Compound	Symmetry	Case	Theory	Remark	Result	observed
TaAs2	P6222	at 10 GPa	HSE06	-	electronic density of states near the Fermi level (within about 0.2 eV) 0.402 states/eV per atom	-
HfMoC2	P63/mmc	-	r²SCAN	-	electronic density of states near the Fermi level (within about 0.2 eV) 0.030 states/eV per atom	-
BaLaPd2Sb2	P-3m1	-	r²SCAN	-	electronic density of states near the Fermi level (within about 0.2 eV) 0.297 states/eV per atom; Voigt–Reuss–Hill shear modulus 25.31 GPa; polycrystalline Young's modulus (Hill) 67.55 GPa; elastic modulus C11 121.6 GPa; elastic modulus C12 84.99 GPa; elastic modulus C13 34.77 GPa	-
Ca3ZnAl3In2	P-62m	-	optB88-vdW	-	electronic density of states near the Fermi level (within about 0.2 eV) 0.411 states/eV per atom	-
AlAuScZn	F-43m	-	r²SCAN	-	electronic density of states near the Fermi level (within about 0.2 eV) 0.272 states/eV per atom; average vF 8.802 10⁵ m/s	-
Ti2TaNbGe2	P-4m2	on the lattice of Sc2TaNbGe2	PBEsol	-	electronic density of states near the Fermi level (within about 0.2 eV) 0.678 states/eV per atom; ħω_p (directional average) 3.500 eV; ωp (basal plane) 3.899 eV; bare c-axis plasma frequency ωp,c 2.519 eV; orientation-averaged ρλ product 16.31 10⁻¹⁶ Ω m²; resistivity–mean free path product in the basal plane 14.38 10⁻¹⁶ Ω m²	-
SrCu2Al	R-3m	-	HSE06	-	electronic density of states near the Fermi level (within about 0.2 eV) 0.418 states/eV per atom; average vF 7.467 10⁵ m/s; Voigt–Reuss–Hill shear modulus 27.36 GPa; polycrystalline Young's modulus (Hill) 69.82 GPa; elastic modulus C11 130.1 GPa; elastic modulus C12 41.74 GPa	-
body-centered cubic W	-	[110] axis strained by +2.25%, remaining dimensions unchanged	MS2	-	electronic density of states near the Fermi level (within about 0.2 eV) 0.454 states/eV per atom; average vF 7.990 10⁵ m/s; ħω_p (directional average) 7.369 eV; orientation-averaged ρλ product 8.725 10⁻¹⁶ Ω m²	W (Im-3m): product of resistivity and mean free path 10.1 10⁻¹⁶ Ω m² (film, by Fuchs' model, Fuchs-Sondheimer fit of resistivity against thickness); unstrained W (Im-3m): plasma energy 6.2 eV (295 K, Drude fit)
AgSbSn2	P4/mmm	-	r²SCAN	-	electronic density of states near the Fermi level (within about 0.2 eV) 0.527 states/eV per atom; average vF 9.328 10⁵ m/s	-
Mg6ScY	P4/mmm	-	r2SCAN+SOC	-	electronic density of states near the Fermi level (within about 0.2 eV) 0.852 states/eV per atom	-
BaLa2YRu	P4/mmm	-	HISS+SOC	-	electronic density of states near the Fermi level (within about 0.2 eV) 0.784 states/eV per atom	-
AuPtTi	P4/nmm	-	AM05	-	electronic density of states near the Fermi level (within about 0.2 eV) 0.422 states/eV per atom	-
CdCu3	Pm-3m	-	optB88-vdW	-	electronic density of states near the Fermi level (within about 0.2 eV) 0.290 states/eV per atom	-
Al3MoRu4	P4/mmm	-	vdW-DF-cx	-	electronic density of states near the Fermi level (within about 0.2 eV) 0.412 states/eV per atom	-
C4Ta2WZr	Cmmm	-	r²SCAN	-	electronic density of states near the Fermi level (within about 0.2 eV) 0.287 states/eV per atom	-
BInP2	R3m	uniaxial [1-100] strain of +2.4%	PBEsol	-	electronic density of states near the Fermi level (within about 0.2 eV) 0.084 states/eV per atom; ΔE vs. the undeformed cell 2.671 meV/atom; tension-positive uniaxial stress 2.104 GPa	-
Nb4TaW	Cmmm	-	OFR2	-	electronic density of states near the Fermi level (within about 0.2 eV) 1.180 states/eV per atom	-
Ba2MnSe6Ti	P-3m1	under biaxial strain of +0.75% in the (0001) plane	LDA	not the ground state	electronic density of states near the Fermi level (within about 0.2 eV) 0.342 states/eV per atom; spin polarization near the Fermi level -4.00 %; highest spin moment of any atom 2.680 μ_B	-
MgSb2Si	Cm	-	PBEsol	-	electronic density of states near the Fermi level (within about 0.2 eV) 0.116 states/eV per atom	-
ordered GaP0.25Sb0.75	R3m	-	r²SCAN	-	electronic density of states near the Fermi level (within about 0.2 eV) 0.033 states/eV per atom	-
Ni3Pt	R-3m	-	r²SCAN	-	electronic density of states near the Fermi level (within about 0.2 eV) 0.916 states/eV per atom; average vF 3.728 10⁵ m/s; spin polarization near the Fermi level -65.98 %; highest spin moment of any atom 0.896 μ_B	-
AlAsN2Zr4	P-6m2	-	SCAN	-	electronic density of states near the Fermi level (within about 0.2 eV) 0.324 states/eV per atom	-
CuPt	Pm-3m	-	HISS	-	electronic density of states near the Fermi level (within about 0.2 eV) 0.462 states/eV per atom; average vF 6.410 10⁵ m/s	-
Hf2N4NbZr	P4/mmm	-	HSE06	-	electronic density of states near the Fermi level (within about 0.2 eV) 0.308 states/eV per atom	-